crystal, space group, case, measured, theory, theoretical electronic band gap [eV]
Co3 La4 Ni1 O10, "P1̄, no. 2", -, -, HSE06, 2.70
(100) Al5 As6 In1 surface, "C2, no. 5", 18.3 Å film, -, r2SCAN, 1.33
(100) Ag8 Sn3 surface, "C2/m, no. 12", 4.5 Å film, -, HSE06, 0.00
chalcopyrite ZnSiP₂, -, -, "band gap 2.1 eV (chalcopyrite, earlier experiments on single crystals)", GW (G0W0@HSE06), 2.16
Hf1 S4 Se2 Sn2, "C2/m, no. 12", "isolated sheet, 2 layers", -, r2SCAN+D3(BJ), 0.80
S2 Se2 Sn1 W1, "Cm, no. 8", "isolated sheet, 3 layers", -, HISS, 0.00
(001) Ag1 Ca2 N1 surface, "Cmcm, no. 63", 7.3 Å film, -, HSE06, 0.00
CoPdSb2, P-3m1, "(10-10) surface, 6.8 Å film", -, HSE06, 0.00
Al2 As2 Ga1 In3 P4, "Cm, no. 8", -, -, HSE12s, 1.97
Ru1 Se1 Sn1, "P2₁/c, no. 14", -, -, r2SCAN, 0.00
Ga3NP2, I-4m2, "(100) surface, 3.6 Å film", -, HSEsol, 1.95
(101̄0) Ag1 Cu1 F6 surface, "R3̄, no. 148", 4.5 Å film, -, HISS, 3.02